Calculated properties

Q: What does LAK give for NbO8ScSi2 (space group No. 119) ((110) plane strained biaxially by -2.4%)?
A: The atomic volume is 10.3 Å³/atom.

Task: estimate the DFT (LDA) result for Na6ZnSn2 (space group C2/m).
Answer: atomic volume 25.7 Å³/atom
In experiments on it, the volume is 28.26 Å³/atom (293 K, diffraction).

Task: estimate the optB88-vdW result for NbSi (space group No. 65).
Answer: atomic volume 16.2 Å³/atom

Task: estimate the PBE+U result for FeO6Sm3 (space group No. 36).
Answer: atomic volume 14.6 Å³/atom

Q: What does DFT-PBE give for Au14Ca6Ge7Ni (space group No. 6)?
A: The atomic volume is 20.3 Å³/atom.

Q: What does DFT-r2SCAN give for O6Pb2SnTi (space group No. 25)?
A: The atomic volume is 13.2 Å³/atom.

Task: estimate the PET-OMat-S (machine-learned potential) result for HfV (space group P-6m2).
Answer: atomic volume 18.3 Å³/atom

Task: estimate the r²SCAN+D3(BJ) result for trigonal Se (under 6 GPa pressure).
Answer: atomic volume 22.0 Å³/atom
In experiments on Se (P3221) at ambient pressure, the volume is 27.10 Å³/atom (diffraction).

Q: What does DFT-PBEsol give for ScAlGeO (space group R-3m)?
A: The atomic volume is 16.0 Å³/atom.

Task: estimate the PET-MAD-S 1.6 (machine-learned potential) result for hexagonal close-packed Y (under 2 GPa pressure).
Answer: atomic volume 31.9 Å³/atom
Experimentally, Y (P63/mmc) at ambient pressure has a volume of 33.79 Å³/atom (diffraction).

Task: estimate the DFT-PBEsol result for LaBiFe2O6 (space group R32) (-2.4% biaxial strain in the (0001) plane).
Answer: atomic volume 10.9 Å³/atom

Q: What does LAK give for ThAu (space group Cmcm)?
A: The atomic volume is 27.5 Å³/atom.